Simulation summary

NaInCl4 [C2/m]
functional: r2SCAN+rVV10
volume: 25.2 Å³ per atom

AuCu3-type Ga$_{3}$Sc
functional: r2SCAN
volume: 16.9 Å³ per atom
experiment: volume 17.17 Å³/atom (diffraction)